Simulation summary

ordered Sn0.125Si0.875C (space group No. 6) / HSE06@PBE / calculated band gap 2.4 eV
silver aluminum oxide (space group No. 166) / PBE / calculated band gap 0.8 eV [experimental value: optical gap 3.6 eV (powder, diffuse reflectance)]
Na2TaNbSe6 (space group No. 146) / HSE06@PBE / calculated band gap 1.5 eV
Ga2AlAs3 (space group No. 44), ε_biax = +1.5% in the (001) plane / PBE / calculated band gap 0.4 eV
GaAlN2 (space group Pmn21) / PBEsol / calculated band gap 2.9 eV
GST-225 (space group No. 8) / optB88-vdW / calculated band gap 0.0 eV [experimental value: Ge2Sb2Te5 (amorphous): optical gap 0.7 eV (optical absorption)]
GaAl5N6 (space group P3m1) / LDA / calculated band gap 3.6 eV
MgGeN2 (space group R-3m) / HSEsol / calculated band gap 3.4 eV [experimental value: MgGeN2 (Pna21): band gap 4.28 eV (film, optical transmittance)]
hcp Tc (space group P63/mmc), +1.2% uniaxial strain along [1-100] / r2SCAN / calculated band gap 0.0 eV [experimental value: unstrained Tc (P63/mmc): band gap 0 eV (a metal, no gap)]
ZnLa4HgSe8 (space group No. 82), ε_biax = +1% in the (001) plane / PBE / calculated band gap 1.5 eV
ScGe2GaTe5 (space group No. 156) / HSE06 / calculated band gap 0.0 eV
Sn4GeSi7 (space group No. 6), ε_biax = -3% in the (001) plane / HSE06 / calculated band gap 0.6 eV
TaGe (space group No. 119) / LAK / calculated band gap 0.0 eV
MnGaSe2I (space group No. 10) / PBEsol (remark: not the ground state) / calculated band gap 0.0 eV
Pd2CuSn (space group No. 11) / PBE / calculated band gap 0.0 eV
Al4PAs2Sb (space group R3m) / B3LYP / calculated band gap 1.7 eV
BaPbZr2O6 (space group No. 25), +1% uniaxial strain parallel to [001] / PBE0@PBE / calculated band gap 5.6 eV
strontium hafnate (space group No. 74), ε_biax = -1.5% in the (001) plane / WC / calculated band gap 3.9 eV [experimental value: unstrained SrHfO3 (cubic perovskite, Pm-3m): band gap 6.1 eV]
V2SSe3 (space group P3m1), +2% biaxial strain in the (0001) plane / PBE+D3(BJ) / calculated band gap 0.0 eV
Sr2AgInO4 (space group No. 123), in the Ba2AgInO4 lattice / HSE06@PBE / calculated band gap 2.4 eV
TaMoN2 (space group C2/m) / PBE / calculated band gap 0.0 eV
InGaO3 (space group I4/mcm) / HSE06@PBE / calculated band gap 1.8 eV [experimental value: InGaO3 (β-Ga2O3 type, C2/m): band gap 3.3 eV (approximate)]
LaYO3 (space group P-3m1), +0.8% biaxial strain in the (0001) plane / HSE06@PBE / calculated band gap 5.6 eV
CsKMnF6 (space group No. 216) / PBEsol+U / calculated band gap 3.0 eV